## MoNbS₈W₂ (Imm2), bismuth substitutional on tungsten, on 1 of 4 sublattice sites
HSE06+D3(BJ) results
remark: doubtful: it includes the strain energy of another functional's geometry
energy of substitution: 6.32 eV

## Sc2ZrAl6 (P6/mmm), (10-10) surface, 19.9 Å film
r²SCAN+rVV10 results
specific surface energy: 1.51 J/m²

## Cd2HgZn2S5 (Cm), neutral Hg-on-Zn antisite (site 2 of 2), 30-atom cell, from the pure elements
DFT (PBEsol) results
defect formation energy: 1.27 eV

## wurtzite GaP, bismuth substitutional on gallium, x_Bi = 4.17%
DFT (LDA) results
theoretical largest eigenvalue gap in the neighborhood of the Fermi level: 0.609 eV
theoretical occupied-unoccupied gap: 0.609 eV
expt.: GaP (P63mc): band gap = 2.19 eV (nanostructure, film, 10 K, photoluminescence excitation)

## CoFe₂Mn(11-20) (P-6m2), thickness t = 7.3 Å
DFT (PBEsol) results
remark: doubtful
average nearest-neighbor distance: 2.344 Å
slab thickness d between the centres of the outermost atoms: 6.108 Å
shortest nearest-neighbor distance: 2.290 Å

## Cu2AgAuGa4O8 (C2/m)
MACE-MPA-0 (machine-learned potential) results
atomic volume: 12.0 Å³ per atom

## AgIr₃Sc₄ (R-3m)
hybrid DFT (HSE06) results
DOS near E_F (about ±0.4 eV): 0.413 states/eV per atom

## VCrFe2 (F-43m), (110) surface, 6.0 Å film
DFT (PBEsol) results
remark: doubtful
average nearest-neighbor distance: 2.363 Å
slab thickness d between the centres of the outermost atoms: 3.962 Å
shortest nearest-neighbor distance: 2.314 Å

## Ru (R-3m), neutral Ru vacancy (site 1 of 2), 36-atom cell, from the pure elements
SOGGA results
remark: doubtful: it includes the strain energy of another functional's geometry
defect formation energy: 3.08 eV

## PtIn2 (Fm-3m), Pb substituting for Pt, 1 in 8
hybrid DFT (HSE06) results
DOS near E_F (about ±0.4 eV): 0.301 states/eV per atom

## V2MoMn (P4/mmm), neutral Mo vacancy, 32-atom cell
OFR2 results
DOS near E_F (about ±0.4 eV): 0.736 states/eV per atom

## ordered Sc₀.₂₅In₀.₅Al₀.₂₅N(100) (I-4), thickness t = 4.8 Å
MS0 results
remark: doubtful: it includes the strain energy of another functional's geometry
specific surface energy: 2.08 J/m²